[HSE] HfPtCu2 (space group P4/mmm): volume per atom = 15.4 Å³ per atom
[HSE] tetragonal ScRh2Cu (space group #123): θD^el = 349.1 K
[r²SCAN] Sr2Ag2HfSe5 (space group C2/m): calculated VBM–CBM gap = 0.58 eV
[HSE] tetragonal NbRh4Al5 (space group #123) (remark: without LO-TO splitting): top zone-centre optical mode = 417 1/cm
[GGA-PBEsol] rhombohedral PtHgF6 (space group #148): total (electronic + ionic) dielectric constant = 7.0
[GGA-PBEsol] Ba2Rh2Si3Ge3 (space group C2), -2.25% uniaxial strain along [001]: density of states within about 0.2 eV of the Fermi energy = 0.416 states/eV per atom, strain energy per atom = 4.062 meV/atom, uniaxial stress (+ tensile, − compressive) = -2.885 GPa
[MS0] trigonal In3Al3Sb2As4 (space group #156), 3 GPa: volume per atom = 26.7 Å³ per atom
[r²SCAN] half-Heusler LiInGe: volume per atom = 21.0 Å³ per atom
[PBEsol+U] Mg2ZnCo2O5 (space group Imm2): volume per atom = 11.9 Å³ per atom
[PBEsol+DMFT] tetragonal ordered RhZn0.5Mg0.5 (space group #123): maximum long-time d-shell magnetic moment in the paramagnetic phase = 0.072 Bohr magnetons, largest instantaneous d-shell magnetic moment = 1.042 Bohr magnetons, mass enhancement m*/m = 1.167
[r²SCAN] orthorhombic Mg2Zn2STeSe2 (space group #25): direction-averaged optical dielectric constant = 5.405, directionally averaged long-wavelength refractive index = 2.325
[HSE] monoclinic ordered ZnS0.6Se0.4 (space group #8): length of lattice vector a = 12.98 Å, lattice parameter b = 3.913 Å, unit cell dimension c = 9.585 Å, ρ = 4.554 g/cm3, mean nearest-neighbour distance = 2.371 Å, angle β between the conventional lattice vectors a and c = 119.5 deg
[PET-OMAD-S (machine-learned potential)] tetragonal Mg4ZnAl (space group #97): lowest q = 0 optical phonon frequency ν_opt (minus sign if imaginary) = 108.5 1/cm
[r²SCAN] MoTa2V3C3 (space group P3m1): ab-plane electron-phonon resistivity at room temperature = 29.88 μΩ cm, ρph(300 K) along c = 21.81 μΩ cm, λep = 0.362, average distance an electron travels between collisions at room temperature = 7.794 nm
[HSE] trigonal Cu2AuIn2 (space group #156): density of states within about 0.2 eV of the Fermi energy = 0.233 states/eV per atom
[r²SCAN] tetragonal FrRbK2OI2 (space group #107): E_f = -1.57 eV/atom
[revTPSS] tetragonal ScZr3Ga2 (space group #115) (remark: doubtful: it includes the strain energy of another functional's geometry): E_f = -0.43 eV/atom
[HSE] Mn4InAl (space group Cmmm) (remark: doubtful: it relaxed to a cell whose proportions differ from the given one's by over 8%): lowest q = 0 optical phonon frequency ν_opt (minus sign if imaginary) = -228.9 1/cm
[GGA-PBEsol] rhombohedral Lu3S2 (space group #166): E_f = -1.58 eV/atom
[r²SCAN] trigonal Ni3Co2Cu (space group #164) (remark: without LO-TO splitting): top zone-centre optical mode = 276 1/cm
[DFT-LDA] YCu (space group P63/mmc), on the lattice of YPt: magnetic moment = 0.00 μB per atom
[rev-vdW-DF2] trigonal PSCl (space group #156): E_f = -0.32 eV/atom
[DFT-LDA] orthorhombic In3Al2As2Bi3 (space group #44): lowest q = 0 optical phonon frequency ν_opt (minus sign if imaginary) = 25.85 1/cm
[GGA-PBEsol] orthorhombic Pr2CoCu3B4 (space group #21): Cu–neighbour distance averaged over the 4 closest atoms = 2.118 Å
[HSE] rhombohedral In3Al2AsSb4 (space group #160): calculated lowest direct band-gap energy E_dir = 0.341 eV, hole effective mass mh* harmonically averaged over directions = 0.102 m_0
[r²SCAN-L] tetragonal Al3Zr (space group #123): volume per atom = 17.5 Å³ per atom; vs experiment: Al3Zr (I4/mmm): volume 17.28 Å³/atom (diffraction)
[GGA-PBEsol] monoclinic Ca3YAu4Li4 (space group #8): volume per atom = 21.0 Å³ per atom
[r²SCAN] hexagonal SrZnSi (space group #194), using the BaZnSi cell parameters: density of states within about 0.2 eV of the Fermi energy = 0.264 states/eV per atom, Drude plasma energy ħω_p averaged over directions = 2.182 eV, ab-plane unscreened plasma frequency = 2.525 eV, intraband plasma frequency ωp (E ∥ c) = 1.240 eV, direction-averaged ρλ = 48.51 10⁻¹⁶ Ω m², in-plane ρλ product = 38.02 10⁻¹⁶ Ω m²
[GGA-PBEsol] tetragonal ZrCo2Sb2 (space group #139): lowest q = 0 optical phonon frequency ν_opt (minus sign if imaginary) = 76.16 1/cm
[r²SCAN] tetragonal Rb2CaCl2I2 (space group #139), 3 GPa: lowest q = 0 optical phonon frequency ν_opt (minus sign if imaginary) = 37.92 1/cm, direction-averaged optical dielectric constant = 3.020, directionally averaged long-wavelength refractive index = 1.738, birefringence Δn (ne − no) = 0.046
[GGA-PBEsol] rhombohedral MgNi (space group #166): room-temperature resistivity = 17.5 μΩ cm
[HSE] InGaZnO4 (space group R3m), +2% biaxial strain in the (0001) plane: calculated VBM–CBM gap = 2.92 eV; vs experiment: unstrained InGaZnO4 (R-3m): band gap 3.27 eV (powder, optical gap)